According to LDA, ScInN2 (P4/mmm) (+0.5% uniaxial strain along [110]) has a min. optical phonon freq. at Γ (imag. as negative) of 146.1 cm⁻¹. According to MACE-MPA-0 (machine-learned potential), Ga3In2N5 (R-3m) has an elastic stiffness coefficient c44 of 92.51 GPa, a VRH Poisson's ratio of 0.283, a longitudinal sound velocity v_l (polycrystalline) of 6.404 km/s, a polycrystalline shear wave velocity of 3.525 km/s and an elastic Debye temperature θ_D of 526.2 K. At the GFN1-xTB (tight binding) level, trigonal Ga6N5P (P3m1) (+2% biaxial strain in the (0001) plane) shows a strain energy E_s of 6.082 meV/atom and an average in-plane normal stress (+ tensile, − compressive) of 3.247 GPa. According to PBE+D3(BJ), orthorhombic AgGaSSe (Amm2) has a min. optical phonon freq. at Γ (imag. as negative) of 49.82 cm⁻¹. At the PET-OMat-S (machine-learned potential) level, tetragonal Ge2MoSi2W (P4mm) (remark: without LO-TO splitting) shows a maximum zone-center phonon frequency (no LO-TO splitting) of 359 cm⁻¹. At the WC level, orthorhombic BeInN (Cmce) shows a computed E_g of 0.00 eV. At the PBE level, NiHgF3 (Pm-3m) shows a density of electronic states g(E) within roughly 0.2 eV on either side of the Fermi level of 0.468 states/eV per atom, a spin polarization near E_F of 6.70 % and a maximum atom-resolved spin moment of 1.781 μB. According to PBEsol, rhombohedral KLiO6Ta2 (R3) (-0.75% biaxial strain in the (0001) plane) has a computed E_g of 2.89 eV. At the PET-OMat-S (machine-learned potential) level, rhombohedral N8Sn3Zr3 (R-3m) shows a bulk modulus K of 172 GPa. At the PBEsol level, rhombohedral strontium titanate (SrTiO3) (R3m) (+2.25% biaxial strain in the (11-20) plane) (remark: doubtful: the cells may differ in a second way, such as a distortion that only some of them made, so their differences needn't come from the stated change) shows a computed E_g of 2.24 eV. Experiment gives unstrained SrTiO3 (Pm-3m) a band gap of 3.31 eV (powder, diffuse reflectance). At the SCAN level, monoclinic HfIr2NbO8 (C2/m) (+1% uniaxial strain along [001]) shows a density of electronic states g(E) within roughly 0.4 eV on either side of the Fermi level of 0.272 states/eV per atom. According to r2SCAN, tetragonal copper gallium oxide (CuGaO2) (P4mm) has a density of electronic states g(E) within roughly 0.2 eV on either side of the Fermi level of 0.350 states/eV per atom and a Fermi velocity averaged over the Fermi surface of 5.203 10⁵ m/s. According to PBEsol, cubic FeNbO6Pb2 (Fm-3m) (spins alternating (111) planes) has a crystal density of 8.670 g/cm^3 and an average nearest-neighbor distance ⟨d_NN⟩ of 2.148 angstrom. In the lab, PbNb0.5Fe0.5O3 (alloy, rhombohedral perovskite, R3m) shows a density of 8.47 g/cm³ (ceramic, 298 K, X-ray density, X-ray diffraction). According to PBE, CsRbSn2I6 (P4/mmm) has a V/N of 49.8 Å3/atom. According to rigid-ion Morse (force field), MgZnGe2O6 (R3) has a bulk modulus K of 189 GPa. According to PBE, an isolated sheet of vanadium diselenide (VSe2) has a density of electronic states g(E) within roughly 0.2 eV on either side of the Fermi level of 0.871 states/eV per atom. According to PBEsol, CuPt-type As2GaIn (+2% biaxial strain in the (0001) plane) (remark: without LO-TO splitting) has a maximum zone-center phonon frequency (no LO-TO splitting) of 242 cm⁻¹. According to PBE, hexagonal GeSn (P63mc) has an elastic stiffness coefficient c44 of 23.76 GPa, a VRH Poisson's ratio of 0.234, a Vickers hardness H_V from an empirical formula of 4.395 GPa, a longitudinal sound velocity v_l (polycrystalline) of 3.988 km/s, a polycrystalline shear wave velocity of 2.350 km/s and an elastic Debye temperature θ_D of 249.1 K. At the PBEsol level, trigonal C2NbSi (P3m1) (P3m1 order with 25% unlike pairs) shows a formation energy per atom of 0.04 eV atom⁻¹. At the PBEsol level, monoclinic K2NbO6Ta (C2) shows a V/N of 15.7 Å3/atom. According to optB88-vdW, CsRbSnCl6 (F-43m) (remark: without LO-TO splitting) has a maximum zone-center phonon frequency (no LO-TO splitting) of 287 cm⁻¹. At the PBEsol level, tetragonal GaInN2 (P4/mmm) shows an elastic stiffness coefficient c44 of 147.1 GPa. At the PBE+D3(BJ) level, K3Au3Bi2 (P-6m2) shows a computed E_g of 0.00 eV. According to AM05, LiO4Ti2 spinel (-1.5% biaxial strain in the (001) plane) has a density of electronic states g(E) within roughly 0.4 eV on either side of the Fermi level of 0.329 states/eV per atom. At the r2SCAN level, rhombohedral germanium telluride (at 3 GPa) (remark: without LO-TO splitting) shows a maximum zone-center phonon frequency (no LO-TO splitting) of 144 cm⁻¹. As measured, GeTe (rhombohedral, R3m) at ambient pressure has a highest zone-centre phonon of 122 cm⁻¹ (A1 mode, Raman). At the PBE level, hexagonal HfMoN2 (P-6m2) shows a unit cell dimension a of 3.005 angstrom, a c of 5.582 angstrom, a crystal density of 11.51 g/cm^3 and an average nearest-neighbor distance ⟨d_NN⟩ of 2.202 angstrom. At the r2SCAN level, NiAg (P-6m2) (remark: doubtful) shows a total magnetic moment per atom of 0.25 μ_B/atom. At the LDA level, trigonal Co6Ga2Mn3Sn (P-3m1) shows a density of electronic states g(E) within roughly 0.4 eV on either side of the Fermi level of 0.625 states/eV per atom and a maximum atom-resolved spin moment of 2.691 μB. At the rev-vdW-DF2 level, hexagonal MoTe4V (P-6m2) (on the lattice of TaMoTe4) shows an average nearest-neighbor distance ⟨d_NN⟩ of 2.730 angstrom and an average of the 6 shortest interatomic distances from the V site of 2.713 angstrom. At the PBE level, ZrAl8 (I4/mmm) (on the lattice of ZrGa8) shows a density of electronic states g(E) within roughly 0.2 eV on either side of the Fermi level of 0.538 states/eV per atom. At the r2SCAN level, cubic Al2F2MgN2 (F-43m) shows a V/N of 10.9 Å3/atom. According to PET-OMat-S (machine-learned potential), monoclinic GeSi5Ta3 (Cm) has a formation energy per atom of -0.35 eV atom⁻¹.